DFT results

Q: What does r2SCAN meta-GGA give for FeMnCuK2S4 (space group P4222)?
A: The highest magnetic moment on any atom is 3.93 μB, the magnetisation μ_0M is 0.00 T and the energy of the lowest non-ferromagnetic order relative to the ferromagnetic state is -281 meV per magnetic atom.

Q: What does r2SCAN meta-GGA give for AgLa2RbSe4 (space group R-3m)?
A: The crystal density is 5.42 g/cc, the ΔE vs. competing phases is 44 meV/atom and the cohesive energy is 4.47 eV per atom.

Task: estimate the r2SCAN meta-GGA result for ordered Hg0.8Cd0.2S (space group P3221).
Answer: net magnetization 0.00 μ_B/atom

Q: What does r2SCAN+D4 give for PBrCl3 (space group Cm)?
A: The crystal density is 2.34 g/cc and the ΔE vs. competing phases is 39 meV/atom.

Q: What does HSE06 with spin-orbit coupling give for BiNa5S4 (space group Immm)?
A: The calculated band-gap energy is 1.87 eV.

Task: estimate the r2SCAN+rVV10 result for CdPrSb2 (space group P4/nmm).
Answer: E_f -0.71 eV per atom

Q: What does DFT (PBE) give for Co2MnB (space group Pnma)?
A: The E_f is -0.24 eV per atom.

Q: What does r2SCAN+U+rVV10 give for Mn2MgTeCl4 (space group P-3m1)?
A: The crystal density is 3.58 g/cc.

Q: What does DFT (PBE) give for AgS2 (space group Pa-3)?
A: The crystal density is 4.69 g/cc, the ΔE vs. competing phases is 23 meV/atom, the cohesive energy is 2.89 eV per atom and the DOS(E_F) is 0.47 per eV per atom.

Q: What does r2SCAN meta-GGA give for Pd3K2F12 (space group P-1)?
A: The net magnetization is 0.00 μ_B/atom.

Task: estimate the DFT (PBE) result for CePt2 (space group Fd-3m).
Answer: K_0 150 GPa

Experimentally, SrBiO2Cl (Cmcm) has a band gap of 3.5 eV (powder).
Q: What does HSE06 hybrid DFT give for SrBiO2Cl (space group Cmcm)?
A: The calculated smallest direct gap is 4.58 eV, the calculated fundamental gap including spin–orbit effects is 4.22 eV, the crystal density is 5.98 g/cc and the ΔE vs. competing phases is 7 meV/atom.